Calculated properties

HSE06 run on tungsten diselenide, niobium-for-tungsten substitution in a sheet, Nb doping level: 11.1% finished: calculated largest spacing between adjacent energy levels near the Fermi level = 2.015 eV, calculated occupied-unoccupied gap = 0.000 eV
PBEsol run on Li4NH [C2/c] (remark: doubtful: it relaxed to a cell whose proportions differ from the given one's by over 8%) finished: calculated largest spacing between adjacent energy levels near the Fermi level = 1.935 eV, calculated occupied-unoccupied gap = 1.935 eV
HSE06 run on ordered BiSbSe0.5Te2.5 [Cm, monoclinic] finished: calculated largest spacing between adjacent energy levels near the Fermi level = 0.435 eV, calculated occupied-unoccupied gap = 0.435 eV
r2SCAN+D4 run on ordered Mg0.25Zn0.75O [P3m1, trigonal] finished: calculated largest spacing between adjacent energy levels near the Fermi level = 1.697 eV, calculated occupied-unoccupied gap = 1.697 eV [expt.: Mg0.25Zn0.75O (alloy, P63mc): band gap 3.83 eV (film, optical absorption)]
PBE0@PBE run on α-silicon nitride finished: calculated largest spacing between adjacent energy levels near the Fermi level = 6.829 eV, calculated occupied-unoccupied gap = 6.829 eV [expt.: optical gap 5.6 eV (powder, diffuse reflectance edge)]
RPBE run on Sc4S3Se3, Pb substituting for Sc (next to 4 S and 2 Se) in a sheet, 1 in 8 finished: calculated largest spacing between adjacent energy levels near the Fermi level = 0.802 eV, calculated occupied-unoccupied gap = 0.000 eV
WC run on GeSi13 [P1, triclinic] finished: calculated largest spacing between adjacent energy levels near the Fermi level = 0.469 eV, calculated occupied-unoccupied gap = 0.469 eV
HSE06@PBE run on t-zirconia, hafnium-for-zirconium substitution, 1 out of 8 finished: calculated largest spacing between adjacent energy levels near the Fermi level = 6.125 eV, calculated occupied-unoccupied gap = 6.125 eV [expt.: undoped ZrO2 (tetragonal, P42/nmc): band gap 5.8 eV]